When a sheet of BiSb3Te6 (+1% biaxial strain in its plane) is calculated with HSE06@PBE, the calculated minimum direct energy gap is 1.287 eV.
We ran DFT (LDA) on ordered Mg0.2Cd0.8Te in No. 44 (under biaxial strain of +3.6% in the (010) plane) and found that its calculated E_gap is 0.36 eV.
When CdK2SiSe4 in No. 82 (ε_[110] = +0.5%, uniaxial) is calculated with DFT (PBE), the atomic volume is 31.2 Å³ per atom.
We ran DFT (PBEsol) on AlNi in No. 187 and found that its average DOS within approximately ±0.2 eV of the Fermi level is 0.380 states/eV per atom and its average electron speed at the Fermi level is 6.235 10⁵ m/s.
We ran DFT (PBE) on alpha-Si3N4 (under biaxial strain of -1.6% in the (10-10) plane) (remark: doubtful) and found that its energy relative to the unstrained structure is 8.132 meV per atom.
We ran SCAN on RbCsTeI6 in No. 216 (ε_[001] = +3%, uniaxial) and found that its average electron effective mass is 0.25 m_0.
When MnP-type PdGe in No. 62 is calculated with DFT (PBEsol), the density ρ is 9.387 g/cm^3, the mean nearest-neighbour distance is 2.484 Å, the lattice constant a is 5.711 Å, the cell parameter along the b axis is 3.579 Å, the c is 6.198 Å and the average distance from the Pd site to its 10 nearest neighbors is 2.720 Å. When it is measured, a = 5.782, b = 3.481, c = 6.259 Å (diffraction, on the paper's own axes).
We ran DFT (PBEsol) on TaLaO4 in No. 14 and found that its calculated minimum direct energy gap is 2.758 eV.
When Ca2SbCl in No. 156 is calculated with DFT (LDA), the calculated minimum direct energy gap is 1.254 eV.
When SbO2 in No. 136 is calculated with PW91, the atomic volume is 14.6 Å³ per atom. When SbO2 (Pna21) is measured, the volume is 12.83 Å³/atom (diffraction).
When FeCdSeTe in No. 160 is calculated with DFT (PBE) (remark: not the ground state; doubtful: it includes the strain energy of another functional's geometry), the formation energy from the elements is -0.05 eV/atom.
When BiNbTe4 in Imma is calculated with PET-OMAD-S (machine-learned potential), the bulk modulus B is 20 GPa.